r2SCAN predicts that fluorite TiO2 in Fm-3m has an atomic volume of 9.2 Å3/atom. When TiO2 (P42/mnm) is measured, the volume is 10.41 Å³/atom (diffraction). PBEsol predicts that Na2La2Ti3O10 in I4/mmm (at 4 GPa) has an atomic volume of 11.9 Å3/atom. When Na2La2Ti3O10 (I4/mmm) at ambient pressure is measured, the volume is 12.36 Å³/atom (diffraction). PBEsol gives CuNiV in Imm2 (uniaxially strained by -1.5% along [001]) an atomic volume of 11.3 Å3/atom. MACE-MPA-0 (machine-learned potential) gives O<sub>6</sub>SnTe<sub>2</sub> in Pa-3 an atomic volume of 18.3 Å3/atom. PET-OMAD-S (machine-learned potential) gives MoVN2 in P4/mmm (at 15 GPa) an atomic volume of 8.8 Å3/atom. vdW-DF2 predicts that SeSnTaTe<sub>3</sub> in P3m1 has an atomic volume of 34.0 Å3/atom. PBE gives 2H-copper scandium oxide in P6<sub>3</sub>/mmc an atomic volume of 13.1 Å3/atom. In the lab, CuScO2 (P63/mmc) shows a volume of 12.79 Å³/atom (250 K, diffraction). PET-OMAD-S (machine-learned potential) gives ordered Sn<sub>0.5</sub>Ge<sub>0.5</sub> in P6<sub>3</sub>mc an atomic volume of 28.5 Å3/atom. SevenNet-l3i5 (machine-learned potential) predicts that BaSrTi2O6 in P4/mmm has an atomic volume of 12.7 Å3/atom. PBEsol gives GaSTeTl in Fmmm (1 GPa) an atomic volume of 24.0 Å3/atom. optB88-vdW gives HfSn3S7Se in Pm (+2% uniaxial strain along [100]) an atomic volume of 24.1 Å3/atom. PBEsol gives CdSe<sub>4</sub>TiZn in I-4 an atomic volume of 25.2 Å3/atom.